First-principles data

HSE06 gives CdS₃SeZn₃ in No. 8 a calculated energy gap of 2.6 eV.
HISS predicts that niobium tetrafluoride in No. 139 (biaxially strained by +3% in the (001) plane) has a calculated energy gap of 0.0 eV.
HSE06 gives CdSSeZn in No. 160 (+1.12% shear deformation between [1-100] and [0001]) a calculated energy gap of 1.8 eV. In the lab, Cd0.5Zn0.5S0.5Se0.5 (wurtzite, P63mc) shows a band gap of 2.43 eV (film, 300 K, optical transmission).
RS-DDH gives PbMn2Cl6 in P-31m (remark: doubtful: the step to a band edge, which was taken from another method's bands, may not hold here) a calculated energy gap of 4.8 eV.
revTPSS gives Mg₂Pb₃S₂Se₃ in No. 44 (+0.75% [100] uniaxial strain) a calculated energy gap of 0.8 eV.
RS-DDH predicts that C6H7N3O3 in P21/c (+0.8% biaxial strain in the (001) plane) has a calculated energy gap of 5.8 eV.
DD-r2SCANH gives gallium vanadate in No. 30 (lattice parameters set to GaNbO₄ values) a calculated energy gap of 3.2 eV.
LDA predicts that ordered Ga₀.₅Al₀.₅N in No. 8 (biaxially strained by -2.4% in the (001) plane) has a calculated energy gap of 3.3 eV.